Calculated properties

Crystal  Symmetry  Theory  Longitudinal sound velocity [km/s]  Shear-wave speed [km/s]  Debye temperature T_D [K]  experiment
RuIn3  P42/mnm  r2SCAN+D4  4.53  2.57  300  Debye temperature 258 K (single crystal, calorimetric, specific heat)
rock-salt LaN  Fm-3m  vdW-DF3-opt2  5.66  3.19  401  Debye temperature 300 K (B1, calorimetric, computed per mole of metal atoms, not per mole of all atoms, low-temperature specific heat)
AlB2-type MnB2  -  optB88-vdW  8.89  5.33  875  Debye temperature 632 K (calorimetric, low-temperature specific heat)
cubic SrF2  -  vdW-DF2  5.17  2.78  358  longitudinal speed of sound 5.435 km/s (fluorite), transverse speed of sound 2.852 km/s (260 K, Hill average of single-crystal elastic constants), Debye temperature 378 K (cubic, single crystal)
monoclinic GaTe  -  rVV10  2.96  1.68  169  Debye temperature 158 K (monoclinic)
Cr  Im-3m  r2SCAN+D3  6.45  4.33  602  longitudinal speed of sound 6608 m/s (293 K), transverse speed of sound 4005 m/s (293 K), Debye temperature 630 K (calorimetric, low-temperature limit)
ζ-Fe2N-type V2C  -  LAK  8.56  4.63  690  V2C (phase not stated): Debye temperature 490 K (calorimetric, low-temperature specific heat)
L12 YbIn3  -  optB88-vdW  3.03  1.71  193  -